GFN1-xTB (tight binding) gives the cobalt ruthenium nickel silicide Co2RuNi2Si10 (Imm2, no. 44) a volume of 14.6 Å³ per atom.

PET-OMat-S (machine-learned potential) predicts that Al3InP4 (P-43m) has a volume of 22.1 Å³ per atom.

PET-OMat-S (machine-learned potential) gives the rubidium platinum carbide Rb2PtC2 (P-3m1, no. 164) a volume of 27.1 Å³ per atom. As measured, it has a volume of 26.08 Å³/atom (diffraction).

GGA-PBE gives Ba2HFCl2 (P-4m2, no. 115) a volume of 24.0 Å³ per atom.

GGA-PBEsol gives GaBNSb (R3m) a volume of 15.0 Å³ per atom.

MACE-MPA-0 (machine-learned potential) predicts that manganese bismuth (P6_3/mmc, no. 194) has a volume of 22.6 Å³ per atom. Experimentally, it has a volume of 24.50 Å³/atom (diffraction).

r²SCAN gives Cd4Mg3ZnSe3Te5 (Pm, no. 6) a volume of 31.1 Å³ per atom.

GGA-PBEsol predicts that SiSn (Cm) has a volume of 26.7 Å³ per atom.

PET-MAD-S 1.6+D3(BJ) (machine-learned potential) predicts that MgSbSe3 (R-3, no. 148) has a volume of 25.9 Å³ per atom.

GGA-PBEsol gives MnFeCo intermetallic (P3m1, no. 156) a volume of 10.1 Å³ per atom.

SevenNet-l3i5+D3(BJ) (machine-learned potential) predicts that wurtzite gallium(III) phosphide (P6_3mc, no. 186) has a volume of 20.2 Å³ per atom. In the lab, GaP (F-43m) shows a volume of 20.24 Å³/atom (diffraction).

PET-OMAD-S (machine-learned potential) gives RuCuAl2 (P4/mmm) a volume of 13.0 Å³ per atom.

SevenNet-0 (machine-learned potential) gives Si4Ge3C (P3m1) a volume of 18.6 Å³ per atom.

r²SCAN gives HfTiSi2 (P21/m) a volume of 15.9 Å³ per atom.

GGA-PBEsol gives theta-Al2Cu (I4/mcm, no. 140) a volume of 14.5 Å³ per atom. Experimentally, it has a volume of 14.96 Å³/atom (diffraction).

GGA-PBE gives Na3LiH4 (Pm-3m) a volume of 12.9 Å³ per atom.